formula & space group & method & result & observed \\
\hline
orthorhombic RhSiTa & No. 62 & r2SCAN & modulus of elasticity in shear 132 GPa; Young's modulus E 337 GPa; Poisson ratio 0.28; ρ_calc 11.9 g/cm3; hydrostatic bulk modulus 255 GPa; universal elastic anisotropy index 0.26 & - \\
tetragonal BaBr4Mn & No. 141 & r2SCAN+U+rVV10 & formation energy -1.82 eV atom⁻¹ & - \\
monoclinic Na4P2Se6 & No. 12 & r2SCAN + spin-orbit coupling & spin-splitting energy ΔE (VB) 0.00 meV; valence-band spin-splitting strength αv 0.00 eV Å; spin splitting of the conduction band 0.00 meV; conduction-band spin-splitting constant α 0.00 eV Å & - \\
Zr2NiIr & Pmn21 & r2SCAN & Fermi-level density of states g(EF) in the presence of SOC 0.86 per eV per atom; spin-orbit-corrected cohesive energy E_coh 6.26 eV atom⁻¹ & - \\
monoclinic Ca2LaPt2 & No. 11 & r2SCAN & modulus of elasticity in shear 20.6 GPa; Young's modulus E 54.8 GPa; Poisson ratio 0.33; ρ_calc 7.26 g/cm3; hydrostatic bulk modulus 53.5 GPa; universal elastic anisotropy index 0.50 & - \\
cubic ordered Zr0.5Ti0.5Cr2 & No. 216 & r2SCAN & cell volume per atom 15.0 A^3/atom & - \\
Mn3OF5 & P-1 & r2SCAN+U & n(Mn 3d) per atom summed over filled states 5.0; mean energy of the filled manganese 3d states measured from the valence band edge -2.70 eV; n(O 2p) per atom summed over filled states 5.1; mean energy of the filled oxygen 2p states measured from the valence band edge -2.88 eV; n(F 2p) per atom summed over filled states 5.7; mean energy of the filled fluorine 2p states measured from the valence band edge -5.11 eV & - \\
PMCA copper zinc tin sulphide & - & r2SCAN shifted to the HSE06 gap & refractive index n (λ → ∞) 2.82; ε∞ 7.96; refractive index at 589 nm 2.98; long-wavelength Δn 0.128; birefringence Δn at 589 nm 0.312; direct-transition absorption onset at α = 1 × 10⁴ cm⁻¹ 1.07 eV & Cu2ZnSnS4 (I-4): refractive index 2.715 (at 400 nm, 300 K, spectroscopic ellipsometry); Cu2ZnSnS4 (I-4): electronic permittivity 7.2 (room-temperature ellipsometry) \\
orthorhombic F11Np2Th & No. 72 & r2SCAN+U & saturation magnetization 0.32 T; spin polarization at the Fermi level 100 % & - \\
orthorhombic CuPd2Ta & No. 59 & r2SCAN & cell volume per atom 14.6 A^3/atom & - \\
BaRhAl & Pnma & r2SCAN & cell volume per atom 25.8 A^3/atom & - \\
orthorhombic LaSbSn & No. 63 & r2SCAN+rVV10 & theoretical VBM–CBM gap 0.00 eV & - \\
tetragonal AlCu2Hf2InRh2 & No. 115 & r2SCAN & Vzz at the Al nucleus 0.21 ×10²¹ V/m²; quadrupole asymmetry parameter for aluminum 0.00; magnitude of the Al quadrupole coupling constant 0.735 MHz; highest ν_NQR(Al) 0.220 MHz & - \\
orthorhombic AgBrCl3Tl2 & No. 38 & r2SCAN+rVV10 & magnitude of the Br quadrupole coupling constant 238 MHz; highest ν_NQR(Br) 119 MHz & - \\
La3ZnN & P4/mbm & r2SCAN+rVV10 & ħω_p (intraband, unscreened) 3.65 eV; lowest unscreened intraband plasma energy over electric-field directions 3.13 eV; energy of the lowest plasmon mode 11.48 eV; plasmonic figure of merit −ε′/ε″ at 633 nm 0.31; percentage of solar radiation absorbed by an opaque slab 42 %; luminous transmittance T_lum for a 10 nm thin film 32 % & - \\
orthorhombic ordered TiGe1.5Si0.5 & No. 51 & r2SCAN & bulk elastic modulus 120 GPa & - \\